cubic Mg4N4Re [P-43m], biaxial ε∥ = +1.5%, (001) plane by MACE-MPA-0 (machine-learned potential) => volume per atom 13.0 Å³ per atom
PbSnSTe [Pmmn], +1.2% uniaxial strain along [001] by GGA-PBE => cell length a 4.334 Å, unit-cell edge length b 6.245 Å, lattice parameter c 8.878 Å, ρ 6.712 g/cm^3, mean nearest-neighbour distance 2.995 Å, distance from sulfur to the closest atom in its first coordination shell 2.881 Å
rhombohedral GeO8Ti3 [R3m], biaxial ε∥ = +1.2%, (0001) plane by GFN1-xTB (tight binding) (remark: doubtful) => hole eff. mass (directional harmonic avg.) 2.393 m0
trigonal Mg2O3Zn [P-3m1], ε_biax = +2.4% in the (0001) plane, all other strains zero by GGA-PBEsol => E_strain 13.31 meV per atom, mean biaxial stress (tension positive) 8.902 GPa
CsCl-type AgMg by GGA-PBEsol => B0 72 GPa [experiment: bulk modulus = 65.5 GPa (beta', single crystal, 300 K, from single-crystal elastic constants)]
monoclinic ordered Sn0.25Ge0.125Si0.625 [Cm], +2% [100] uniaxial strain by GGA-PBEsol => E_strain 2.945 meV per atom, uniaxial stress σ (positive in tension) 2.063 GPa
orthorhombic As2CdCr2O10 [Fddd] by PBE+U => E_form -1.75 eV atom⁻¹
tetragonal O4TaW [P-421m], -1.5% [100] uniaxial strain by PET-OMat-S (machine-learned potential) => volume per atom 12.5 Å³ per atom
SnGeSi2O8 [P1], -0.8% uniaxial strain along [001] by rigid-ion Morse (force field) => E_strain 0.476 meV per atom, uniaxial stress σ (positive in tension) -1.065 GPa
trigonal ordered In0.5Al0.5P [P3m1], +3% [1-100] uniaxial strain by GFN1-xTB (tight binding) => E_strain 5.183 meV per atom, uniaxial stress σ (positive in tension) 2.342 GPa
hexagonal As2I2MoW [P-6m2] by DFT-LDA => volume per atom 20.6 Å³ per atom
tetragonal MoO5W [I4mm] by CHGNet 0.3.0 (machine-learned potential) => volume per atom 18.5 Å³ per atom
BiPO5 [Cc] by MACE-MPA-0 (machine-learned potential) => Hill shear modulus 25.28 GPa, aggregate Young's modulus Y (VRH) 61.45 GPa
tetragonal Al2LaO6Y [P4/mmm] by GW (G₀W₀@PBE) => calculated electronic band gap 4.61 eV
monoclinic Ge2S5Sb2 [Cm], biaxial ε∥ = -2%, (001) plane by r²SCAN => volume per atom 23.3 Å³ per atom
monoclinic N3Ta5Ti [Cm] by MACE-MPA-0 (machine-learned potential) => Hill shear modulus 106.9 GPa, aggregate Young's modulus Y (VRH) 285.9 GPa, ν_VRH 0.337, longitudinal sound speed in the polycrystalline material 5.625 km/s, polycrystalline shear wave velocity 2.788 km/s, ΘD (elastic) 392.8 K
rhombohedral AlAs2CuLi2 [R3m], under an applied pressure of 10 GPa by GGA-PBE => electronic density of states near the Fermi level (within about 0.2 eV) 0.079 states/eV per atom
rhombohedral C2MoV [R-3m] by GGA-PBEsol => volume per atom 9.5 Å³ per atom
NbSi7C8 [P3m1], +3% biaxial strain in the (0001) plane by PET-MAD-S 1.6 (machine-learned potential) => E_strain 30.17 meV per atom, mean biaxial stress (tension positive) 14.08 GPa
MgCo6Sn6 [P6/mmm] by r²SCAN => E_form 0.09 eV atom⁻¹
Ba2LaTaO6 [C2/m] by GGA-PBEsol => average distance from the La site to its 6 nearest neighbors 2.369 Å
wurtzite CdO [P63mc] by r²SCAN => C33 92.76 GPa, C44 19.00 GPa, ν_VRH 0.429, longitudinal sound speed in the polycrystalline material 4.311 km/s, polycrystalline shear wave velocity 1.519 km/s, ΘD (elastic) 202.1 K [experiment: CdO (NaCl structure, Fm-3m): Debye temperature = 255 K (diffraction, divalent-ion scattering factors, X-ray Debye-Waller factors)]
orthorhombic O8SiZr3 [Pmm2] by SevenNet-l3i5 (machine-learned potential) => volume per atom 11.4 Å³ per atom
monoclinic Be3Cd4SeTe6 [Cm] by PET-MAD-S 1.6 (machine-learned potential) => E_form -0.54 eV atom⁻¹
trigonal CdCl2 [P-3m1] by optB88-vdW => volume per atom 25.2 Å³ per atom [experiment: CdCl2 (R-3m): volume = 24.94 Å³/atom (diffraction)]
hexagonal HgMn4Pb [P-6m2], biaxial ε∥ = -1.2%, (10-10) plane by DFT-LDA => magnetic moment per atom 0.08 μB per atom
hexagonal La2MoN2O2 [P-6m2], under an applied pressure of 1.5 GPa by GGA-PBEsol => magnetic moment per atom 0.13 μB per atom
NaCa2Nb3O10 [P4/mmm] by GGA-PBE (remark: without LO-TO splitting) => top zone-centre optical mode 906 cm^-1
monoclinic O5SnW [Pm] by r²SCAN (remark: doubtful: it includes the strain energy of another functional's geometry) => E_form -1.95 eV atom⁻¹
elpasolite (AlF6K2Na), biaxial ε∥ = -1.5%, (111) plane by DFT-LDA => volume per atom 12.1 Å³ per atom [experiment: unstrained AlF6K2Na (Fm-3m): volume = 13.36 Å³/atom (diffraction)]
tetragonal Au2Ga6Gd2Si3 [I4mm] by PBE+U => cell length a 4.503 Å, lattice parameter c 25.03 Å
rhombohedral B2Ca2CuO6 [R-3m], under an applied pressure of 12 GPa by PW91 => calculated electronic band gap 0.00 eV